DFT results

We ran hybrid DFT (HSE06) on a C16H6O8Zn2(110) slab (C2/c) (O-terminated, with O and H beneath, from the bulk band edges) and found that its EA is 2.73 eV.

We ran r2SCAN+rVV10 on a LaAsTe(102) slab (Pnma) (terminated by half a layer of As, with Te beneath, from the bulk band edges) and found that its EA is 4.44 eV.

When an YAlSe3(20-1) slab (Pm) (terminated by Se (out of AlSe2), with Se and Y beneath, from the bulk band edges) is calculated with r2SCAN+rVV10, the EA is 3.39 eV.

We ran hybrid DFT (HSE06) on a CaPtF6(01-12) slab (R-3) (F-terminated, with 2 F beneath, from the bulk band edges) and found that its EA is 4.72 eV.

When the (310) surface of Y2VO4(PO4) (I-4m2) (ending in O over O, YVO (out of YVO2) and O, from the bulk band edges) is calculated with hybrid DFT (HSE06), the EA is 4.12 eV.

We ran DFT (r2SCAN) on a CoGeTe(001) slab (Pbca) (Te-terminated, with Co beneath, from the bulk band edges) and found that its EA is 4.73 eV.

We ran DFT (r2SCAN) on the (100) surface of La6BO6N3 (Cmcm) (ending in La6BO6N3 over La6BO6N3, from the bulk band edges) and found that its EA is 1.78 eV.

When the (110) surface of RhSbO4 (I41md) (ending in 2 O over RhSb, from the bulk band edges) is calculated with hybrid DFT (HSE06), the EA is 5.49 eV.

We ran hybrid DFT (HSE06) on a KFe3(SeO4)2(OH)6(01-12) slab (R-3m) (terminated by 2 O, with 2 H beneath, from the bulk band edges) and found that its EA is 4.50 eV.

We ran DFT (r2SCAN) on a Ba2UO2(PO4)2(001) slab (P-1) (P-terminated, with O beneath, from the bulk band edges) and found that its EA is 5.47 eV.

When a TaNiGa(110) slab (F-43m) (TaNiGa-terminated, with TaNiGa beneath, from the bulk band edges) is calculated with DFT (r2SCAN), the EA is 4.30 eV.

We ran hybrid DFT (HSE06) on a SrTiO3(011) slab (Imma) (O-terminated, with Ti beneath, from the bulk band edges) and found that its EA is 4.76 eV. When SrTiO3 (perovskite, Pm-3m) is measured, the electron affinity is 4.1 eV (single crystal).

When a double perovskite NaNd2IrO6(010) slab (O-terminated, with O and Nd beneath, from the bulk band edges) is calculated with hybrid DFT (HSE06) (remark: 4f levels left out), the EA is 3.66 eV.

When a MnSnGeO6(100) slab (P42nm) (terminated by 2 O, with O beneath, from the bulk band edges) is calculated with hybrid DFT (HSE06), the EA is 6.46 eV.

We ran hybrid DFT (HSE06) on a monoclinic Na2CO3(001) slab (terminated by half a layer of Na, with 2 O beneath, from the bulk band edges) and found that its EA is -1.10 eV.

When the (010) surface of C2H4CuN8O2 (P-1) (ending in NH over N, from the bulk band edges) is calculated with r2SCAN+rVV10, the EA is 5.15 eV.

When a HgCd3Te4(110) slab (P-43m) (Cd2Te2-terminated, with HgCdTe2 beneath, from the bulk band edges) is calculated with hybrid DFT (HSE06), the EA is 4.46 eV.

We ran DFT (r2SCAN) on a Cu2MgSiSe2S2(001) slab (C2) (terminated by half a layer of Mg, with Se beneath, from the bulk band edges) and found that its EA is 3.33 eV.

We ran hybrid DFT (HSE06) on a double perovskite Ca2MnWO6(10-1) slab (O-terminated, with O, O and Ca beneath, from the bulk band edges) and found that its EA is 3.03 eV.

We ran hybrid DFT (HSE06) on a cristobalite-type GeO2(100) slab (P41212) (GeO-terminated, with O beneath, from the bulk band edges) and found that its EA is 4.50 eV.

When the (100) surface of CdZnSe2 (P-4m2) (ending in ZnSe over CdSe, from the bulk band edges) is calculated with r2SCAN+rVV10, the EA is 4.66 eV.

We ran hybrid DFT (HSE06) on a hexagonal WO3(10-10) slab (P6/mmm) (terminated by half a layer of WO, with 2 O beneath, from the bulk band edges) and found that its EA is 7.36 eV. In the lab, WO3 (P21/c) shows an electron affinity of 6.4 eV.

We ran DFT (r2SCAN) on a CaZrTeO6(0001) slab (P-31c) (terminated by half a layer of Ca, with 3 O beneath, from the bulk band edges) and found that its EA is 2.44 eV.

We ran hybrid DFT (HSE06) on an Ag3CuO2(10-11) slab (R-3m) (terminated by half a layer of Ag, with O beneath, from the bulk band edges) and found that its EA is 4.95 eV.

When the (331) surface of BaSrAuAs (F-43m) (ending in half a plane of Au over Sr, from the bulk band edges) is calculated with hybrid DFT (HSE06), the EA is 2.47 eV.

When the (100) surface of C8H8BF2LiN2O4 (P21/m) (ending in F (out of C2F) over B, O2F, 2 C, 2 H, 2 O, 2 H, 2 H, 2 C, Li, 2 C (out of C2F) and C2H2, from the bulk band edges) is calculated with r2SCAN+rVV10, the EA is 4.24 eV.

We ran DFT (r2SCAN) on the (0001) surface of GaAl3O6 (R-3) (ending in Ga over 3 O, from the bulk band edges) and found that its EA is 0.74 eV.

We ran DFT (r2SCAN) on the (11-20) surface of Pr3WO6(BO3) (P63) (Pr-terminated, with Pr and 2 O beneath, from the bulk band edges) (remark: 4f levels left out) and found that its EA is 1.48 eV.

When a Na2TeO3(011) slab (P21/c) (O-terminated, with Te beneath, from the bulk band edges) is calculated with DFT (r2SCAN), the EA is 1.71 eV.

We ran hybrid DFT (HSE06) on a Cu3PSe4(001) slab (I-42m) (terminated by half a layer of Cu, with 2 Se beneath, from the bulk band edges) and found that its EA is 4.04 eV.

When a Ge2TeSe(110) slab (Pmc21) (Ge2TeSe-terminated, with Ge2TeSe beneath, from the bulk band edges) is calculated with hybrid DFT (HSE06), the EA is 3.92 eV.

We ran hybrid DFT (HSE06) on the (0001) surface of Sr5Ta4O15 (P-3c1) (ending in Sr over 3 O, from the bulk band edges) and found that its EA is 1.32 eV.